Computed values

## CoLi₃F₅ [P2₁/c]
harmonic phonons (r²SCAN+U, with PBEsol+U's Born charges) results
r2SCAN+U frequency of the lowest zone-center optical mode (imaginary reported as negative): -30 cm^-1
ω_max(Γ) (r2SCAN+U, no LO-TO splitting): 560 cm^-1
lowest phonon frequency at cell-doubling wave vectors (r2SCAN+U, negative if imaginary): -8 cm^-1
r2SCAN+U most negative phonon frequency (0 if no imaginary modes): -30 cm^-1
maximum phonon frequency (r2SCAN+U): 627 cm^-1

## inverse trirutile WCr₂O₆ [P4₂/mnm]
harmonic phonons (r²SCAN+U, with PBEsol+U's Born charges) results
r2SCAN+U frequency of the lowest zone-center optical mode (imaginary reported as negative): 96 cm^-1
ω_max(Γ) (r2SCAN+U, no LO-TO splitting): 861 cm^-1
lowest phonon frequency at cell-doubling wave vectors (r2SCAN+U, negative if imaginary): 70 cm^-1
r2SCAN+U most negative phonon frequency (0 if no imaginary modes): 0 cm^-1
maximum phonon frequency (r2SCAN+U): 861 cm^-1
average vibrational frequency from r2SCAN with a Hubbard U correction: 416 cm^-1

## MnLi₄OF₄ [I4/mmm]
harmonic phonons (r²SCAN+U, with PBEsol+U's Born charges) results
r2SCAN+U frequency of the lowest zone-center optical mode (imaginary reported as negative): 106 cm^-1
ω_max(Γ) (r2SCAN+U, no LO-TO splitting): 603 cm^-1
lowest phonon frequency at cell-doubling wave vectors (r2SCAN+U, negative if imaginary): 59 cm^-1
r2SCAN+U most negative phonon frequency (0 if no imaginary modes): 0 cm^-1
maximum phonon frequency (r2SCAN+U): 678 cm^-1
average vibrational frequency from r2SCAN with a Hubbard U correction: 295 cm^-1

## wolframite nickel tungstate
harmonic phonons (r²SCAN+U, with PBEsol+U's Born charges) results
r2SCAN+U frequency of the lowest zone-center optical mode (imaginary reported as negative): 99 cm^-1
ω_max(Γ) (r2SCAN+U, no LO-TO splitting): 893 cm^-1
lowest phonon frequency at cell-doubling wave vectors (r2SCAN+U, negative if imaginary): 46 cm^-1
r2SCAN+U most negative phonon frequency (0 if no imaginary modes): 0 cm^-1
maximum phonon frequency (r2SCAN+U): 904 cm^-1
average vibrational frequency from r2SCAN with a Hubbard U correction: 394 cm^-1
measured: highest zone-centre phonon 892 cm⁻¹ (monoclinic wolframite, single crystal, 300 K, polarized Raman scattering)

## MnCoLi₃O₅ [C2/m]
harmonic phonons (r²SCAN+U, with PBEsol+U's Born charges) results
r2SCAN+U frequency of the lowest zone-center optical mode (imaginary reported as negative): 195 cm^-1
ω_max(Γ) (r2SCAN+U, no LO-TO splitting): 667 cm^-1
lowest phonon frequency at cell-doubling wave vectors (r2SCAN+U, negative if imaginary): 90 cm^-1
r2SCAN+U most negative phonon frequency (0 if no imaginary modes): 0 cm^-1
maximum phonon frequency (r2SCAN+U): 716 cm^-1
average vibrational frequency from r2SCAN with a Hubbard U correction: 423 cm^-1